crystal	space group	system	method	B_0 [GPa]	measured
B2 AlCo	-	constrained to the CoFe lattice	PET-OMat-S (machine-learned potential)	184	unstrained AlCo (Pm-3m): bulk modulus = 162 GPa
GaSc₃Y₂N₆	#12	-	DFT (r2SCAN)	191	-
ZnCdMg₂Se₄	#6	-	DFT-PBE	47	-
MnMoN	#119	-	MACE-MPA-0 (machine-learned potential)	156	-